First-principles data

Compound, Symmetry, Case, lab value, Functional, Remark, Volume [A^3/atom]
hexagonal close-packed Mg, -, pressurized to 4 GPa, Mg (P63/mmc) at ambient pressure: volume = 23.24 Å³/atom (diffraction), r2SCAN, -, 20.6
Mg3 O4 Zn1, "C2/m, no. 12", -1.2% isotropic strain within the (001) plane, -, PBEsol, -, 9.3
Ag1 Cu2 Pt1, "Pmm2, no. 25", -, -, PET-OMat-S (machine-learned potential), -, 14.5
Bi2 O2 Se1, "I4/mmm, no. 139", -, volume = 18.49 Å³/atom (diffraction), PET-OMat-S+D3(BJ) (machine-learned potential), -, 18.4
B2 In1 N2 P1, "P3m1, no. 156", -, -, r2SCAN, -, 11.1
Ga1 Mn3, "Pm-3n, no. 223", -, -, PBE, not the ground state, 11.5
Cd1 Te2 Zn1, "P-4m2, no. 115", -, -, PBEsol, -, 30.7
KNaVF6, F-43m, +2% biaxial strain in the (001) plane, -, PBEsol, -, 16.0
RhCd, P63/mmc, -, -, r2SCAN, -, 20.0
Au2 Co1 Ni1 Sn4, "C2/m, no. 12", -3% isotropic strain within the (001) plane, -, SevenNet-l3i5 (machine-learned potential), -, 19.8
Mg1 Te3 Zn2, "P3m1, no. 156", -, -, r2SCAN, -, 30.2
As4 Ga1 In3, "R3m, no. 160", -, -, PBEsol, -, 27.4